DFT results

The (100) facet of PbCd$_{2}$O$_{4}$ (space group Pbam) was studied in r2SCAN, where its surface energy equals 1.1 J/m2. Within r2SCAN+rVV10, the (02-21) surface of Pd20Sb7 (space group R-3) is found to have a surface energy of 1.6 J/m2. Within r2SCAN, RhIr$_{2}$ (space group Immm) is found to have a mean energy of a set of vacancies of 1.77 eV. Tb$_{4}$GeSi$_{3}$ (space group Pmm2) was studied in r2SCAN (remark: 4f moments left out), where its net magnetic moment equals 0.0 μB/atom. The (111) facet of ZrMoO$_{4}$ (space group P2/c) was studied in r2SCAN+rVV10, where its surface energy equals 1.4 J/m2. Within r2SCAN, MgRuO$_{4}$ (space group P2$_{1}$/c) is found to have a volume of 11 Å³/atom. Pr2BiVO8 (space group I-4m2) was studied in r2SCAN, where its shear modulus equals 34 GPa and its Young's modulus equals 93 GPa. InGaAsP (space group R3m) was studied in a fit to the RPA's screening (on r2SCAN's bands), where its inverse range of the screening equals 1.20 Å⁻¹. Within r2SCAN, Zr$_{3}$Tc$_{3}$SiP$_{2}$ (space group P$\bar{6}$2m) is found to have a bulk modulus of 213 GPa. AgMgF$_{3}$ (space group R$\bar{3}$c) was studied in r2SCAN, where its electronic permittivity by r2SCAN equals 2.59. Within r2SCAN, the neutral scandium vacancy (VSc) in ScCrGe$_{2}$ (space group Pbam) (Sc-rich) is found to have a formation energy of 3.0 eV. Within r2SCAN+rVV10, RbNdTe4 (space group P4/nbm) is found to have a volume of 36 Å³/atom. When RbNdTe4 (P4/nbm) is measured, the volume is 36.10 Å³/atom (diffraction). Ho$_{2}$Au$_{3}$Al$_{4}$Si$_{2}$ (space group Cmmm) was studied in r2SCAN, where its volume equals 19 Å³/atom. Within r2SCAN, the (111) facet of BaScCl$_{5}$ (space group C2/c) (remark: perhaps lowered by a distortion) is found to have a surface energy of 0.1 J/m2. Within r2SCAN, the (114) surface of ScNi12Sn3 (space group P4/mmm) is found to have a work function of 4.5 eV. Within r2SCAN, the neutral strontium vacancy (VSr) in SrAg$_{3}$Sb$_{2}$ (space group P$\bar{3}$m1) (Sr-rich) is found to have a formation energy of 3.6 eV. Within r2SCAN+rVV10, CaSc$_{2}$S$_{4}$ (space group Pnma) is found to have a bulk modulus of 79 GPa. CaNi$_{3}$ZnAl (space group P$\bar{6}$m2) was studied in r2SCAN, where its shear modulus equals 64 GPa and its Young's modulus equals 162 GPa. Within r2SCAN, ScNb2O6 (space group P21/c) (remark: the magnetic order is undecided) is found to have a net magnetic moment of 0.1 μB/atom. The (121) facet of orthorhombic NdMnO$_{3}$ was studied in r2SCAN, where its surface energy equals 1.2 J/m2. Within r2SCAN, Y2Ru5Ga9 (space group I4/mmm) is found to have a bulk modulus of 152 GPa. Zr$_{4}$Ni$_{2}$N (space group Fd$\bar{3}$m) was studied in r2SCAN, where its bulk modulus equals 155 GPa. Within r2SCAN, Sc$_{3}$HfSi$_{8}$ (space group Pmm2) is found to have a mean energy of a set of vacancies of 1.55 eV. Within r2SCAN+rVV10, MgHg2Cd2Te5 (space group I-4m2) is found to have a formation energy of -0.5 eV/atom.